HSE06+D3 gives trigonal Mg<sub>2</sub>H<sub>2</sub>O<sub>3</sub> (P-3m1, trigonal) (remark: without LO-TO splitting) a highest-frequency Γ mode without LO–TO splitting of 3986 cm⁻¹.

rev-vdW-DF2 gives tetragonal Hf<sub>3</sub>Te<sub>2</sub> (I4/mmm, tetragonal) a mean atomic volume of 25.3 Å3/atom.

MACE-MPA-0 (machine-learned potential) predicts that trigonal SrCdSbH (P3m1, trigonal) has an incompressibility of 38 GPa.

PBEsol predicts that Li2CrOF5 (Cm) (on the lattice of Li2MoOF5) has a magnetic moment per atom of 0.11 μB/atom.

MS0 predicts that tetragonal TaVMn<sub>4</sub>Ga<sub>2</sub> (I4/mmm, tetragonal) (remark: doubtful) has a mean atomic volume of 12.7 Å3/atom.

HISS gives rhombohedral In<sub>2</sub>GaAl<sub>2</sub>As<sub>5</sub> (R3m, rhombohedral) a calculated lowest direct bandgap of 1.420 eV and a hole eff. mass (directional harmonic avg.) of 0.196 mₑ.

PBEsol gives rhombohedral In<sub>3</sub>B<sub>2</sub>P<sub>2</sub>Sb<sub>3</sub> (R3m, rhombohedral) (remark: without LO-TO splitting) a highest-frequency Γ mode without LO–TO splitting of 525 cm⁻¹.

r2SCAN predicts that LaYPdZn (F-43m) has a DOS within ~0.2 eV of E<sub>F</sub> of 0.613 states/eV per atom, a mean Fermi velocity ⟨v<sub>F</sub>⟩ of 4.368 10⁵ m/s, a Drude plasma energy ħω_p averaged over directions of 4.090 eV and a (ρλ)_avg over directions of 15.63 10⁻¹⁶ Ω m².

LDA predicts that L12 TaIr<sub>3</sub> (at 6 GPa) has a lowest zone-center optical phonon frequency (negative if imaginary) of 137.8 cm⁻¹.

HSE06 gives LiScSn2O6 (R3) (+2.4% uniaxial strain along [0001]) (remark: without LO-TO splitting) a highest-frequency Γ mode without LO–TO splitting of 706 cm⁻¹.

SG4 gives tetragonal CuGa<sub>3</sub>P<sub>2</sub>S<sub>2</sub> (P-4m2, tetragonal) a heat of formation of -0.45 eV atom⁻¹.

PBEsol gives tetragonal Zr<sub>3</sub>HfCN<sub>3</sub> (P4mm, tetragonal) a DOS within ~0.2 eV of E<sub>F</sub> of 0.306 states/eV per atom, a VRH shear modulus G of 172.9 GPa, a Hill-averaged Young's modulus of 425.7 GPa, an elastic stiffness c11 of 480.6 GPa, an elastic stiffness c12 of 208.3 GPa and an elastic stiffness c13 of 105.6 GPa.

r2SCAN+SOC gives triclinic CaC<sub>2</sub>N<sub>2</sub>SeS (P-1, triclinic) (remark: doubtful: it relaxed to a cell whose proportions differ from the given one's by over 8%) a hole eff. mass (directional harmonic avg.) of 1.770 mₑ and an E<sub>mix</sub> (ref. CaC<sub>2</sub>N<sub>2</sub>S<sub>2</sub> and CaC<sub>2</sub>N<sub>2</sub>Se<sub>2</sub>, both C2/c) of 2.391 meV per atom.

PBEsol gives trigonal Sc<sub>3</sub>SbBi<sub>2</sub> (P-3m1, trigonal) a heat of formation of -0.81 eV atom⁻¹.

SevenNet-l3i5+D3(BJ) (machine-learned potential) predicts that rhombohedral In<sub>4</sub>GaP<sub>2</sub>Sb<sub>3</sub> (R3m, rhombohedral) has a VRH shear modulus G of 17.54 GPa, a Hill-averaged Young's modulus of 46.80 GPa, an elastic stiffness c11 of 70.51 GPa, an elastic stiffness c12 of 33.65 GPa, an elastic stiffness c13 of 31.68 GPa and an elastic stiffness c33 of 91.12 GPa.

optPBE-vdW gives silicon-III (remark: without LO-TO splitting) a highest-frequency Γ mode without LO–TO splitting of 435 cm⁻¹. Measurements on Si (diamond, Fd-3m) find a highest zone-centre phonon of 520.2 cm⁻¹ (single crystal, 298 K, Raman scattering).

r2SCANh gives tetragonal AlInN<sub>2</sub> (P-4m2, tetragonal) a calculated lowest direct bandgap of 2.192 eV. Measurements on Al0.5In0.5N (alloy, wurtzite, P63mc) find an optical gap of 2.56 eV (film, sputtered on sapphire, degenerate n-type 10^20-10^21 cm-3, Burstein-Moss shifted).

PET-OMat-S (machine-learned potential) predicts that Mg4IrPtSi2 (P-6m2) has a heat of formation of -0.61 eV atom⁻¹.

mTASK predicts that vacancy-ordered layered perovskite cesium bismuth bromide (+3% biaxial strain in the (0001) plane) has a calculated lowest direct bandgap of 3.848 eV. When Cs3Bi2Br9 (P-3m1) is measured, the optical gap is 2.84 eV (at the exciton peak, at room temperature, by spectroscopic ellipsometry, on a single crystal).

r2SCAN predicts that tetragonal Ag<sub>2</sub>CdSiTe<sub>4</sub> (I-42m, tetragonal) (remark: without LO-TO splitting) has a highest-frequency Γ mode without LO–TO splitting of 346 cm⁻¹.

TASK gives monoclinic Ga<sub>3</sub>AlSb<sub>3</sub>As (Pm, monoclinic) a hole eff. mass (directional harmonic avg.) of 0.122 mₑ.

HSE06 gives rhombohedral Al<sub>5</sub>AsSb<sub>4</sub> (R3m, rhombohedral) (at 6 GPa) a mean atomic volume of 25.7 Å3/atom.

PBEsol gives tetragonal CoNiZnSn (I-4m2, tetragonal) (on the lattice of CoNiZnGe) a DOS within ~0.2 eV of E<sub>F</sub> of 0.545 states/eV per atom, a mean Fermi velocity ⟨v<sub>F</sub>⟩ of 4.579 10⁵ m/s and a highest spin moment of any atom of 0.000 Bohr magnetons.

BLYP predicts that TiIrRh2 (P4/mmm) has a DOS within ~0.4 eV of E<sub>F</sub> of 0.839 states/eV per atom.